Computed values

formula & symmetry & system & experiment & theory & remark & result \\
\hline
InGa$_2$AsSb$_2$ & P3m1 & under +0.75% shear between [0001] and [1$\bar{1}$00] & - & LAK & - & electronic DOS in a window of about ±0.2 eV centered on the Fermi energy 0.044 states/eV per atom \\
B2 ZrRh & - & - & volume 17.24 Å³/atom (diffraction) & PET-OMat-S (machine-learned potential) & - & V/N 17.9 A^3/atom \\
W$_3$TeO$_{12}$ & Pmm2 & - & - & DFT-PBEsol & doubtful & harmonic mean of the directional hole effective masses 1.647 m_e \\
alpha-MnS & Fm-3m & - & - & DFT-r2SCAN & not the ground state & net magnetization 2.49 μB/atom \\
Hf$_2$TiSe$_6$ & Immm & - & - & revPBE & - & electronic DOS in a window of about ±0.2 eV centered on the Fermi energy 0.539 states/eV per atom; DOS spin polarization near E$_F$ 64.90 %; maximum site-projected spin moment 0.526 μB \\
ZrPtGe & F$\bar{4}$3m & - & ZrPtGe (Pnma): volume 16.91 Å³/atom (295 K, diffraction) & PET-MAD-S 1.6+D3(BJ) (machine-learned potential) & - & V/N 19.3 A^3/atom \\
ordered Sn$_{0.5}$Ge$_{0.5}$Se & Pmc2$_1$ & -1.5% strain applied along the [100] axis & - & DFT (LDA) & - & V/N 23.4 A^3/atom \\
huntite-type LaFe$_3$B$_4$O$_{12}$ & - & -0.75% equibiaxial strain in (0001) & - & rSCAN & not the ground state; doubtful & harmonic mean of the directional hole effective masses 2.522 m_e \\
TiTa2Si6 & C222 & - & - & DFT-PBEsol & - & E$_f$ -0.63 eV atom⁻¹ \\
Hf2Ta3C5 & C2/m & -2% uniaxial strain along [010] & - & DFT-PBE & - & V/N 11.5 A^3/atom \\
α-elemental tin & Fd$\bar{3}$m & - & bulk modulus 42.6 GPa (α (diamond cubic)) & DFT-r2SCAN & - & bulk modulus B$_0$ 43 GPa \\
Ag2BiSbS4 & C2/m & - & - & DFT-HSE06 & - & calculated band-gap energy 0.54 eV \\
GeSiCSn & R3m & - & - & DFT-PBEsol & doubtful: it includes the strain energy of another functional's geometry & E$_f$ 0.22 eV atom⁻¹ \\
CoMn & P$\bar{6}$m2 & - & - & optB86b-vdW & - & electronic DOS in a window of about ±0.2 eV centered on the Fermi energy 1.350 states/eV per atom; mean carrier speed at the Fermi energy 3.085 10⁵ m/s \\
YGaO$_3$ & C2/m & - & - & DFT-r2SCAN & - & V/N 12.5 A^3/atom \\
Ge5SiN8 & I-4 & - & - & LAK & doubtful & harmonic mean of the directional hole effective masses 1.536 m_e \\
ordered Sn$_{0.25}$Si$_{0.75}$ & P3m1 & +1.2% strain applied along the [1$\bar{1}$00] axis & - & PET-MAD-S 1.6 (machine-learned potential) & - & V/N 23.7 A^3/atom \\
ZrWMnOs & I$\bar{4}$m2 & - & - & DFT-PBE & - & V/N 15.7 A^3/atom \\
Ag$_3$ClBr$_2$ & P$\bar{3}$m1 & - & - & RPBE & without LO-TO splitting & maximum zone-center phonon frequency (no LO-TO splitting) 142 cm-1 \\
copper aluminum dioxide & P4mm & - & - & DFT-PBEsol & - & E$_f$ -1.33 eV atom⁻¹ \\
Nb$_2$CN & R$\bar{3}$m & +1% equibiaxial strain in (10$\bar{1}$0) & - & DFT-PBEsol & - & lattice parameter a 3.119 Å; cell length c 15.50 Å; ρ$_{calc}$ 8.019 g/cm^3; mean nearest-neighbour (NN) spacing 2.188 Å; minimum distance from C to its nearest neighbors 2.162 Å; distance from carbon to the furthest atom in its first coordination sphere 2.173 Å \\
LaScO3 & P3m1 & - & - & DFT (LDA) & doubtful: it includes the strain energy of another functional's geometry & E$_f$ -3.65 eV atom⁻¹ \\
Ga4Al2PAs5 & P3m1 & - & - & SCAN & - & calculated lowest direct band-gap energy E$_{dir}$ 1.142 eV \\
Mn$_2$FeNi & P4/mmm & +1.5% equibiaxial strain in (100) & - & MEAM (force field) & - & V/N 12.1 A^3/atom \\